Formula	Symmetry	Case	Theory	Remark	Result	lab value
Ge2InSbTe5	R3m	on the lattice of Ge2BiSbTe5	rev-vdW-DF2	-	mean nearest-neighbor separation 2.938 Å; average of the 6 shortest interatomic distances from the In site 3.054 Å	-
RuCo11	Pmm2	-	PW91	doubtful: it includes the strain energy of another functional's geometry	heat of formation 0.05 eV atom⁻¹	-
NaSn2As2	R-3m	-	r²SCAN	-	mean atomic volume 25.9 Å3/atom	volume = 25.55 Å³/atom (diffraction)
Cs$_2$NaBr$_3$ (cesium sodium bromide)	#164	-	HSE06@PBE	-	calculated smallest valence-to-conduction band gap at the same k-point 5.207 eV	-
CuPt-ordered InAlP$_2$	#160	-4.5% biaxial strain in the (0001) plane	TPSS	-	mean atomic volume 21.8 Å3/atom	-
Gd$_5$Sb$_2$O$_{10}$Br	#12	-	PBE+U	-	mean atomic volume 16.4 Å3/atom	-
intermetallic Co$_2$PtPd	#99	-	EAM (force field)	-	elastic stiffness constant C$_{44}$ 97.07 GPa	-
RbAuBr$_4$ (rubidium gold bromide)	#14	-	PET-OMat-S (machine-learned potential)	-	heat of formation -0.92 eV atom⁻¹	formation enthalpy = -0.8594 eV/atom (isoperibol solution calorimetry)
PbSiGe$_2$	#115	-	PBE	-	K$_0$ 49 GPa	-
ScB$_7$N$_8$	#44	-	optB88-vdW	doubtful	electronic density of states near the Fermi level (within about 0.4 eV) 0.086 states/eV per atom	-
SnGeSeTe	Pmm2	-	LDA	-	heat of formation -0.17 eV atom⁻¹	-
MgZnGe2O6	R3	-2% biaxial strain in the (0001) plane	PBEsol	-	mean atomic volume 9.6 Å3/atom	-
Zn$_8$S$_5$Se$_3$	#156	-2% biaxial strain in the (0001) plane	r²SCAN	-	calculated smallest valence-to-conduction band gap at the same k-point 2.000 eV	-
BCT-ZnO	-	-	PBE	-	lattice parameter a 5.623 Å; c lattice constant 3.287 Å; mass density 5.202 g/cm^3; mean nearest-neighbor separation 1.971 Å; distance from zinc to the closest atom in its first coordination shell 1.971 Å; d$_{max}$ from Zn to its first coordination shell 2.042 Å	ZnO (zincite, P63mc): density = 5.6 g/cm³
CdZnF$_4$ (cadmium zinc fluoride)	-	2D sheet	PBEsol+D3(BJ)	-	IP 8.86 eV	-
InGaP2	P3m1	+1% uniaxial strain along [11-20]	PBEsol	-	E$_{strain}$ 0.717 meV per atom; uniaxial stress σ (positive in tension) 1.022 GPa	-